Calculated properties

r2SCAN run on Ru2Pt3 (R-3m), +2.4% biaxial strain in the (0001) plane (remark: without LO-TO splitting) finished: top optical phonon = 259 cm-1
r2SCAN run on Ba2CaWO6 (barium calcium tungstate) (C2/m, No. 12), [001] axis strained by +2%, remaining dimensions unchanged (remark: without LO-TO splitting) finished: top optical phonon = 812 cm-1; vs experimental value: unstrained Ba2CaWO6 (I4/m): highest zone-centre phonon 834 cm⁻¹ (powder, Raman)
PBEsol run on ordered Sr0.5Ca0.5BiO3 (R3, No. 146), ε_biax = -2.25% in the (10-10) plane, all other strains zero (remark: without LO-TO splitting) finished: top optical phonon = 625 cm-1
HSE06 run on Ti2SiC (P4/mmm), -0.5% uniaxial strain along [100] (remark: without LO-TO splitting) finished: top optical phonon = 563 cm-1
PBEsol run on PdAg2Sn4 (R-3m, No. 166), keeping the PdCu2Sn4 lattice (remark: without LO-TO splitting) finished: top optical phonon = 252 cm-1
HSE06 run on HfTaGaC (P-3m1, No. 164) (remark: without LO-TO splitting) finished: top optical phonon = 660 cm-1
PBEsol run on SrCaPt2Ga (Imm2, No. 44), biaxial ε∥ = -1%, (010) plane (remark: without LO-TO splitting) finished: top optical phonon = 223 cm-1
PET-OMAD-S (machine-learned potential) run on L12 TaRh3 (Pm-3m), -2.4% uniaxial strain along [110] (remark: without LO-TO splitting) finished: top optical phonon = 254 cm-1
MACE-MPA-0 (machine-learned potential) run on ordered Ga0.5In0.5P0.5Sb0.5 (I2_12_12_1, No. 24) (remark: without LO-TO splitting) finished: top optical phonon = 307 cm-1
MACE-MPA-0 (machine-learned potential) run on Ag3Bi (Pmmn, No. 59), keeping the Ag3Sb lattice (remark: without LO-TO splitting) finished: top optical phonon = 129 cm-1
r2SCAN run on Si4CGe3 (P-4m2, No. 115) (remark: without LO-TO splitting) finished: top optical phonon = 569 cm-1
PBEsol run on NaCl-type magnesium telluride, under an applied pressure of 1 GPa (remark: without LO-TO splitting) finished: top optical phonon = 166 cm-1; vs experimental value: MgTe (phase not stated) at ambient pressure: zone-centre TO phonon 235 cm⁻¹ (300 K, Raman spectroscopy)